DFT results

PBEsol run on Ag2InN2I (space group #119), (100) surface, 8.5 Å thin film finished: E_vac − E_F = 5.1 eV
PBE+D3(BJ) run on Sn3SSe5 (space group #156), neutral point defect V_Se (site 1 of 5), periodic cell with 36 atoms finished: mean outward relaxation of the nearest neighbours around the defect = 0.012 Å, largest displacement of a host atom = 0.626 Å
PBE run on MgZnO2 (space group #31), (100) surface, 9.9 Å thin film finished: calculated minimum direct energy gap = 2.114 eV; vs experiment: MgZnO2 (alloy, P63mc): band gap 4.5 eV (film)
PBEsol run on CuAl6 (space group #12), (100) surface, 16.8 Å thin film finished: surface energy = 1.1 J m-2
LDA run on InGaAl2N4 (space group Pm), neutral N vacancy (site 3 of 4), 32-atom cell (remark: doubtful) finished: total spin magnetic moment of the cell = 0.003 μ_B, maximum site-projected spin moment = 0.000 μ_B
rev-vdW-DF2 run on GeSb2Se2Te2 (space group R3m), neutral Li interstitial, 28-atom cell finished: calculated max. energy gap near E_F = 0.305 eV, calculated E_gap (HOMO-LUMO) = 0.000 eV
PBEsol run on TeSe (space group P4/mmm), (110) surface, 17.2 Å film finished: surface energy = 0.2 J m-2
optB88-vdW run on Sr2HfZrO6 (space group I4/m), (100) surface, 11.5 Å film (remark: doubtful: it includes the strain energy of another functional's geometry) finished: surface energy = 1.5 J m-2
HSE06@PBE run on GaAl2As3 (space group #156), (11-20) surface, 8.0 Å thin film finished: valence band maximum below the vacuum level = 5.6 eV
r²SCAN run on Li2CaSiO4 (space group I-42m), (100) surface, 5.0 Å film finished: surface energy = 1.1 J m-2
PBEsol run on Ag2O (space group Cmme), under +1.6% of biaxial strain in the (110) plane finished: calculated E_gap (HOMO-LUMO) = 0.000 eV
PBEsol run on TaNbN2 (space group #187), (11-20) surface, 10.3 Å thin film finished: E_vac − E_F = 4.0 eV
PBEsol run on InGaAl2Sb4 (space group #8), (010) surface, 8.8 Å thin film finished: valence band maximum below the vacuum level = 4.7 eV
PBEsol run on Na2LiNi3O6 (space group #2), (001) surface, 18.6 Å thin film finished: maximum site-projected spin moment = 0.730 μ_B
PBEsol+D3 run on MgCdAsCl (space group #156), (11-20) surface, 4.4 Å thin film finished: valence band maximum below the vacuum level = 5.4 eV
PBEsol run on Ga2CO (space group #160) (remark: without LO-TO splitting) finished: maximum zone-center phonon frequency (no LO-TO splitting) = 666 cm^-1
LDA run on InGaS2 (space group R3m), sheet, 3 layers (remark: doubtful) finished: electron affinity χ = 5.4 eV
r²SCAN run on Ge4S2SeTe (space group #6) finished: electron effective mass m* = 0.42 m_0
LDA run on Al4P3As (space group #38), point defect Pb_Al (next to 1 As and 3 P), sublattice concentration 1/16 finished: substitutional energy = 2.3 eV
PET-OMat-S (machine-learned potential) run on Cu3SnO4, sheet (remark: doubtful: the cell and its end members may not have kept one structure) finished: ΔE_mix vs. isostructural 2D SnO and 2D CuO = 18.79 meV per atom
PBE run on Ge5Si (space group P63mc), P substituting for Si, 1 in 6 (remark: doubtful) finished: total spin magnetic moment of the cell = 0.244 μ_B, maximum site-projected spin moment = 0.016 μ_B
LDA run on Fe2Ni3 (space group #71), (001) surface, 12.6 Å thin film finished: net spin moment = 1.5 μB/atom
PBE+D3(BJ) run on NbSe2Br2 (space group P-1) finished: electron effective mass m* = 1.20 m_0
PBEsol run on kesterite-type CZTS, point defect Hg_Zn, sublattice concentration 1/4 finished: substitutional energy = 1.4 eV
PBEsol run on MgZnSSe (space group #160), (11-20) surface, 10.0 Å thin film finished: surface energy = 0.5 J m-2
PET-MAD-S 1.6 (machine-learned potential) run on Cd3HgSeTe3 (space group #160) finished: heat of formation = -0.5 eV atom⁻¹
r²SCAN run on NaCoOTe (space group #160), (11-20) surface, 4.9 Å thin film (remark: doubtful: the cells may differ in a second way, such as a distortion that only some of them made, so their differences needn't come from the stated change) finished: electron affinity χ = 3.8 eV
PBE run on TiVGeSi3 (space group #5), (100) surface, 6.3 Å thin film finished: E_vac − E_F = 4.3 eV
PET-OMAD-S (machine-learned potential) run on Pt2Al3 (space group P-3m1) finished: average volume per atom = 16 A^3/atom
PBE run on InCu3O2 (space group #166), neutral point defect V_Cu, periodic cell with 24 atoms finished: density of electronic states g(E) within roughly 0.4 eV on either side of the Fermi level = 0.163 states/eV per atom
optB86b-vdW run on TaW3S8 (space group Cm), sheet, 1 layer finished: E_vac − E_F = 5.8 eV
MACE-MPA-0 (machine-learned potential) run on GaAlN2 (space group #26) finished: heat of formation = -1.0 eV atom⁻¹